First-principles data

Task: estimate the PBEsol result for a PtCs2Cl3I3(11-20) slab (R3m, No. 160) (d_slab = 16.1 Å).
Answer: ionization energy 5.74 eV

Q: What does PW91 give for a (110) slab of titanium monosilicide (TiSi) (around 7 angstroms thick, outermost silicon swapped out for germanium)?
A: The mean density of states in a window of roughly ±0.2 eV centred on EF is 0.852 states/eV per atom.

Q: What does PBEsol give for a Nb2Ti3N5(001) slab (Immm, No. 71) (d_slab = 22.8 Å)?
A: The mean density of states in a window of roughly ±0.2 eV centred on EF is 0.457 states/eV per atom.

Q: What does PBE+D3(BJ) give for Se at the S position (next to 3 Bi) in BiSb3S2Te4 (Cm, No. 8) (1/6 substitution)?
A: The a-axis lattice constant is 7.245 angstrom, the b is 4.187 angstrom, the lattice parameter c is 19.45 angstrom, the average bond length at the dopant site (3 nearest neighbors) is 2.902 angstrom and the change in average atomic volume is 0.677 %.

Q: What does PBE+D3(BJ) give for a 2D form of monoclinic indium monoselenide (3 monolayers)?
A: The EA is 4.13 eV.
When InSe (layered, R3m) is measured, the electron affinity is 4.45 eV (few layers).

Q: What does PBEsol give for As at the C position in CSi2 (P-3m1, No. 164) (1/8 substitution)?
A: The mean density of states in a window of roughly ±0.4 eV centred on EF is 0.226 states/eV per atom.

Q: What does revTPSS give for In substituting for Si (next to 2 Mo, 6 Si and 4 Ti) in TiMoSi2 (Pmm2) (1 in 16) (remark: doubtful: it includes the strain energy of another functional's geometry)?
A: The substitution energy E_sub is 1.70 eV.

Task: estimate the r2SCAN+D3(BJ) result for a 2D form of MoPI (P6_3mc, No. 186) (3 monolayers).
Answer: ⟨dNN⟩ 2.556 angstrom, vertical height h between the lowest and highest atoms 16.12 angstrom and average spacing between adjacent layers 6.329 angstrom